## dicesium hexachloroplutonate (P-3m1, no. 164), +1.6% (11-20) biaxial strain
PBEsol results
frequency of the lowest Γ-point optical mode (negative values denote imaginary frequencies): 34.78 cm^-1

## As₄CdMgSi₂ (I-4, no. 82)
PBEsol results
formation energy: -0.20 eV/atom

## Ge₂Ni₂PdV (P4mm, no. 99), at 10 GPa
PBEsol results
electronic density of states near the Fermi level (within about 0.2 eV): 0.877 states/eV per atom

## As₂Cs₂Na₃Rb (R-3m, no. 166)
LDA results
highest Γ-point phonon frequency of the simulation cell: 278.2 cm^-1

## Mo2PtCu (Pmm2)
PBEsol results
remark: without LO-TO splitting
highest Γ-point phonon frequency: 238 cm^-1

## PtSi₂Ti₂ (Immm, no. 71)
LAK results
electronic density of states near the Fermi level (within about 0.2 eV): 0.640 states/eV per atom

## GaInNa₂Te₄ (I-4, no. 82)
HSE06 results
computed min. direct gap: 2.199 eV

## AlB₂Ga₂N₅ (Cm, no. 8)
r2SCAN results
formation energy: -0.84 eV/atom

## BaNaO₆Zr₂ (P4/mmm, no. 123)
HSE06 results
formation energy: -2.84 eV/atom

## indium phosphide
r2SCAN results
remark: without LO-TO splitting
highest Γ-point phonon frequency: 296 cm^-1
experimental value: highest zone-centre phonon 308.2 cm⁻¹ (zincblende, 4.2 K, quoted from earlier work)

## kawazulite (Bi₂SeTe₂)
r2SCANh results
computed band gap E_g: 0.80 eV
experimental value: band gap 0.28 eV (kawazulite, rhombohedral tetradymite-type, 295 K, infrared transmission)

## CdGaZr₄ (I422, no. 97), +1% axial strain in the [110] direction
PBEsol results
electronic density of states near the Fermi level (within about 0.2 eV): 0.955 states/eV per atom
E(ε) − E(0): 0.544 meV per atom
uniaxial normal stress (compression negative): 1.095 GPa

## La₂Ni₂Rh (Immm, no. 71)
PBEsol results
electronic density of states near the Fermi level (within about 0.2 eV): 0.839 states/eV per atom
Voigt–Reuss–Hill shear modulus: 16.97 GPa
isotropic Young's modulus in the Voigt–Reuss–Hill (VRH) scheme: 48.22 GPa
free-carrier plasma energy averaged over all directions: 3.402 eV
directionally averaged resistivity–mean free path product: 13.95 10⁻¹⁶ Ω m²
Poisson's ratio (Hill): 0.421

## AgNi₂Sb (Fm-3m, no. 225)
SCAN results
electronic density of states near the Fermi level (within about 0.2 eV): 0.510 states/eV per atom
average band velocity magnitude at E_F: 6.338 10⁵ m/s

## magnesium orthosilicate (Fd-3m, no. 227), +3% (110) biaxial strain
LDA results
average high-frequency dielectric constant: 3.071
zero-frequency electronic refractive index (directional average): 1.752
experimental value: unstrained Mg2SiO4 (forsterite): refractive index 1.67 (at 589 nm, single value for birefringent crystal)

## HfTi2SiO8 (Cmm2), at 1.5 GPa
HSE06 results
largest Ti–ligand distance in the first coordination shell: 2.034 Å
(V − V_0)/V_0: -0.604 %

## In₂N₃Sc (P-3m1, no. 164), -0.5% (0001) biaxial strain
HSE06 results
computed min. direct gap: 2.247 eV

## scandium oxide (C2/m, no. 12)
r2SCAN results
mean atomic volume: 12.0 A^3/atom
experimental value: Sc2O3 (Ia-3): volume 11.80 Å³/atom (diffraction)

## AsCa₄ClSSe (I-4m2, no. 119)
PBEsol results
remark: doubtful
electron effective mass m*: 0.39 m₀

## cubic sodium antimonide (Fm-3m, no. 225), +0.5% axial strain in the [001] direction
PBEsol results
E(ε) − E(0): -0.023 meV per atom
uniaxial normal stress (compression negative): 0.045 GPa

## In₆NP₃Sb₂ (P3m1, no. 156)
PBEsol results
bulk modulus B_0: 59 GPa

## Al₂N₄SiZn (I-42m, no. 121)
AFQMC results
cohesive energy of the solid: 5.381 eV/atom

## HfNi₆Ta (P-6m2, no. 187)
r2SCAN results
resistivity ρ at 300 K: 24.0 μΩ·cm

## Sr2Cd2In6O12Te (Fmm2)
r2SCAN results
computed band gap E_g: 1.29 eV

## C15 Laves phase TaV₂
LDA results
mean atomic volume: 14.3 A^3/atom
experimental value: volume 15.29 Å³/atom (diffraction)

## CaGeNi (P4/nmm, no. 129)
LDA results
mean atomic volume: 18.0 A^3/atom

## In₂PSb (Pmc2₁, no. 26)
PBEsol results
mean atomic volume: 29.7 A^3/atom

## Ge₂Se₅Sn₂Te₃ (P1, no. 1)
PBEsol results
mean separation ⟨d⟩ between tellurium and its 2 closest neighbors: 2.681 Å

## B₆GaTi₂ (R-3m, no. 166)
HSE06 results
computed band gap E_g: 0.00 eV

## Fe₂LaO₆Sr (Fm-3m, no. 225)
M06-SX results
net magnetization: 0.90 μB/atom

## Ca₃Pt₄Zn (I4/mmm, no. 139)
HSE12s results
electronic density of states near the Fermi level (within about 0.2 eV): 0.264 states/eV per atom

## Ca4AlGa3O10 (Fmm2)
PBEsol results
Voigt–Reuss–Hill shear modulus: 60.57 GPa
isotropic Young's modulus in the Voigt–Reuss–Hill (VRH) scheme: 157.5 GPa
highest Γ-point phonon frequency of the simulation cell: 772.6 cm^-1
E_mix (ref. Ca₂Al₂O₅ and Ca₂Ga₂O₅, both Fmmm): 9.372 meV per atom
Poisson's ratio (Hill): 0.300
polycrystalline longitudinal elastic wave velocity v_l: 7.044 km/s